Computed values

Within r2SCAN+rVV10, a (100)-oriented surface of Nb6NiCu (I4/mmm) (6.9 Å film) is found to have a density of states N(E) averaged over approximately E_F ± 0.2 eV of 1.087 states/eV per atom. Within revPBE0, Cu substituting for Cd in Mg3CdSe4 (P-43m) (1 in 8) is found to have a theoretical widest band gap in the vicinity of the Fermi level of 1.930 eV, a theoretical E_gap (HOMO-LUMO) of 1.781 eV, a total spin magnetic moment of the cell of 1 Bohr magnetons and a highest spin magnetic moment among all atomic sites of 0.532 Bohr magnetons. Within r2SCAN+rVV10, a (101)-oriented surface of Ti3MoCo2 (P4/mmm) (8.6 Å film) is found to have a WF of 4.24 eV. A (110)-oriented surface of In2AlAs3 (Cmc21) (8.2 Å film) was studied in HSE06 hybrid DFT, where its theoretical direct band gap equals 2.050 eV. Within r2SCAN+rVV10, a (100)-oriented surface of CoPdSi (P4/nmm) (14.0 Å film) is found to have a theoretical bandgap of 0.00 eV. Within r2SCAN meta-GGA, YScInN3 (P4/nmm) is found to have a length of lattice vector a of 3.336 Å and a lattice constant c of 13.99 Å. Within HSE06 hybrid DFT, FeCo3Pt4Ni6 (Pm) (remark: doubtful: it includes the strain energy of another functional's geometry) is found to have a mixing enthalpy with respect to R-3m Co2Pt2Ni3 and R-3m Fe2Pt2Ni3 of -40.10 meV atom⁻¹. V substituting for Nb (site 3 of 6) in HfNb6MoN8 (Pmm2) (1 in 12) was studied in HISS, where its density of states N(E) averaged over approximately E_F ± 0.4 eV equals 0.130 states/eV per atom. Within r2SCAN meta-GGA, Hf substituting for Zr (8-fold site) in Zr5Ge3O (P-31m) (1 in 30) is found to have a density of states N(E) averaged over approximately E_F ± 0.4 eV of 0.406 states/eV per atom. Co substituting for Mn in TaMnB4 (P6/mmm) (1 in 8) was studied in DFT (PBEsol), where its substitution energy E_sub equals 0.87 eV. Ti substituting for Zr (site 3 of 3) in Zr5C3N2 (C2/m) (1 in 15) was studied in MACE-MPA-0 (machine-learned potential), where its substitution energy E_sub equals 0.47 eV. A (101)-oriented surface of Pd2AgCu3 (P4/mmm) (11.4 Å film) was studied in r2SCAN meta-GGA, where its WF equals 4.53 eV. Ti2TaMo2 (R-3m) was studied in r2SCAN meta-GGA, where its density of states N(E) averaged over approximately E_F ± 0.4 eV equals 1.042 states/eV per atom. Within r2SCAN meta-GGA, N substituting for O in Sr2HfCoO6 (I4/mmm) (1 in 18) is found to have a density of states N(E) averaged over approximately E_F ± 0.4 eV of 0.130 states/eV per atom, a DOS spin polarization near E_F of -82.69 %, a total spin magnetic moment of the cell of 4 Bohr magnetons and a highest spin magnetic moment among all atomic sites of 0.813 Bohr magnetons. Pt6SiGe (I-42m) was studied in r2SCAN+SOC, where its mixing enthalpy with respect to I4/mcm Pt3Ge and I4/mcm Pt3Si equals 1.649 meV atom⁻¹. NbW2SnS8 (P3m1) was studied in mBEEF, where its density of states N(E) averaged over approximately E_F ± 0.4 eV equals 0.228 states/eV per atom. Within HSE06 hybrid DFT, ZnTe (F-43m) is found to have a theoretical widest band gap in the vicinity of the Fermi level of 2.240 eV and a theoretical E_gap (HOMO-LUMO) of 2.240 eV. Experimentally, ZnTe (F-43m) has a band gap of 2.26 eV (cubic, 300 K). Within MVS, Pt substituting for Pd (site 1 of 3) in Pd4NiCuSn2 (Pmmm) (12.5% Pt) is found to have a density of states N(E) averaged over approximately E_F ± 0.4 eV of 0.366 states/eV per atom. Within r2SCAN meta-GGA, the (010) surface of La2YScO6 (P21/c) (8.9 Å film) is found to have an avg. NN distance r_NN of 2.156 Å, a film thickness measured between the outermost atomic centers of 7.695 Å and a minimum interatomic distance of 1.983 Å. Within HSE06 hybrid DFT, the (100) surface of HgTl4S2 (P-1) (15.5 Å film) is found to have an EA of 2.91 eV. Within GAM, a (101)-oriented surface of Ti4TaRu5 (P4/mmm) (12.0 Å film) (remark: doubtful: it includes the strain energy of another functional's geometry) is found to have an E_surf of 3.40 J/m2. A two-dimensional (2D) nanosheet of 1T-CaI2 (1 layer) was studied in r2SCAN+D3(BJ)-ATM, where its IP equals 7.03 eV. Within MACE-MPA-0 (machine-learned potential), pyrite-type RhO2 is found to have a ΔH_f of -0.86 eV/atom. As measured, RhO2 (P42/mnm) has a formation enthalpy of -245 kJ/mol, or -0.846 eV per atom (extrapolated from measurements at 850 to 1,050 K, at 298 K, from a solid-state electrochemical cell's emf). Si substituting for In (site 2 of 2) in AuAg15In4 (P4/mmm) (1 in 8) was studied in r2SCAN meta-GGA, where its density of states N(E) averaged over approximately E_F ± 0.4 eV equals 0.290 states/eV per atom. Within r2SCAN meta-GGA, Y substituting for Hf in monoclinic HfO2 (P21/c) (25% Y) is found to have a total spin magnetic moment of the cell of 1 Bohr magnetons and a highest spin magnetic moment among all atomic sites of 0.247 Bohr magnetons. Within r2SCAN meta-GGA, Ge substituting for Cu (site 1 of 2) in luzonite Cu3AsS4 (1 in 12) is found to have a length of lattice vector a of 5.352 Å, a lattice constant c of 10.49 Å, a doped-site bond distance d_avg, averaged over the 4 nearest neighbours of 2.224 Å and a relative change in mean atomic volume of 3.675 %. A neutral vacancy on the S sublattice in MgZnSSe (P63mc) (32-atom cell) was studied in r2SCAN meta-GGA, where its mean radial shift ⟨Δr⟩ of the defect's first neighbours (negative if inward) equals -0.258 Å and its maximum atomic displacement in the host lattice equals 0.667 Å. Within DD-RSH-CAM, a neutral Be-on-As antisite in K4BeAs2 (R-3m) (49-atom cell) is found to have a theoretical widest band gap in the vicinity of the Fermi level of 1.542 eV, a theoretical E_gap (HOMO-LUMO) of 1.542 eV, a total spin magnetic moment of the cell of 3 Bohr magnetons and a highest spin magnetic moment among all atomic sites of 0.418 Bohr magnetons. Within DFT (PBEsol), the (010) surface of La2MnNiO6 (P21/c) (5.4 Å film) is found to have a highest spin magnetic moment among all atomic sites of 2.610 Bohr magnetons. A neutral Rh-on-Sb antisite (site 2 of 3) in Sr2Rh3AgSb4 (P-4m2) (30-atom cell, from the pure elements) was studied in PET-MAD-S 1.6 (machine-learned potential), where its energy of formation equals 1.51 eV. Cd substituting for In in InNbO4 (P2/c) (1 in 4) was studied in DFT (PBEsol), where its total spin magnetic moment of the cell equals 0.999 Bohr magnetons and its highest spin magnetic moment among all atomic sites equals 0.130 Bohr magnetons. MnCo (P-3m1) was studied in AM05, where its density of states N(E) averaged over approximately E_F ± 0.2 eV equals 1.523 states/eV per atom and its average Fermi velocity equals 2.417 10⁵ m/s.